Computed values

Task: estimate the Stillinger-Weber (force field) result for ordered Zn$_{0.75}$Cd$_{0.25}$S (space group No. 215).
Answer: incompressibility 85 GPa

Q: What does rigid-ion Morse (force field) give for Ba1 O9 Sr2 Ti3 (space group No. 156) (remark: doubtful)?
A: The incompressibility is 166 GPa.

Q: What does PBE give for ordered BaHf$_{0.5}$Zr$_{0.5}$O$_{3}$ (space group No. 123)?
A: The incompressibility is 154 GPa.

Task: estimate the EAM (force field) result for Co3 Ni3 Pt2 (space group No. 47).
Answer: incompressibility 201 GPa

Q: What does PBE+D3(BJ) give for In9Al2GaTe3Se9 (space group P31m)?
A: The incompressibility is 26 GPa.

Q: What does PET-OMAD-S (machine-learned potential) give for Al4 Mo1 Ti1 (space group No. 12)?
A: The incompressibility is 123 GPa.

Q: What does MACE-MPA-0 (machine-learned potential) give for TiNbGe4 (space group F222)?
A: The incompressibility is 156 GPa.

Task: estimate the PET-OMat-S (machine-learned potential) result for C1 N1 Ti3 W1 (space group No. 44).
Answer: incompressibility 186 GPa

Q: What does PET-OMat-S (machine-learned potential) give for NiPtGeSi (space group Pm)?
A: The incompressibility is 142 GPa.

Q: What does PET-OMat-S (machine-learned potential) give for Co1 Ni2 Pd2 (space group No. 107)?
A: The incompressibility is 176 GPa.

Task: estimate the SevenNet-l3i5 (machine-learned potential) result for ordered InP$_{0.2}$As$_{0.8}$ (space group No. 160).
Answer: incompressibility 50 GPa

Q: What does PBEsol give for Zn5S3SeTe (space group Imm2)?
A: The incompressibility is 66 GPa.

Q: What does PBEsol+D3(BJ) give for Al1 Cs1 H6 K1 Na1 (space group No. 216)?
A: The incompressibility is 31 GPa.

Q: What does MACE-MPA-0 (machine-learned potential) give for In1 O3 Sc1 (space group No. 161)?
A: The incompressibility is 162 GPa.

Task: estimate the SevenNet-l3i5+D3(BJ) (machine-learned potential) result for Ba1 O6 Ta2 (space group No. 55).
Answer: incompressibility 128 GPa

Q: What does PBE give for ordered In$_{0.5}$Al$_{0.5}$P$_{0.5}$Sb$_{0.375}$As$_{0.125}$ (space group No. 160)?
A: The incompressibility is 55 GPa.

Task: estimate the MACE-MPA-0 (machine-learned potential) result for As2 Fe1 Pd1 Se2 (space group No. 4).
Answer: incompressibility 104 GPa

Task: estimate the WC result for α-Sn.
Answer: incompressibility 43 GPa
Experimentally, it has a bulk modulus of 43 GPa (diamond cubic (alpha)).

Q: What does PBE give for YScInN3 (space group P3m1)?
A: The incompressibility is 170 GPa.

Task: estimate the PBE result for Ag4 C1 Ge1 S6 (space group No. 8).
Answer: incompressibility 19 GPa

Task: estimate the SevenNet-0 (machine-learned potential) result for Al4 Ga1 In2 O12 Sc1 (space group No. 1).
Answer: incompressibility 145 GPa

Task: estimate the PBE result for Ta2WSi6 (space group C222).
Answer: incompressibility 195 GPa

Task: estimate the rVV10 result for Bi1 Sb1 Se2 Te1 (space group No. 160).
Answer: incompressibility 38 GPa
Experiment gives Bi1 Sb1 Se2 Te1 (alloy, R-3m) a bulk modulus of 46.5 GPa (high-pressure X-ray diffraction).

Task: estimate the MACE-MPA-0 (machine-learned potential) result for AlInGa2O6 (space group R3).
Answer: incompressibility 186 GPa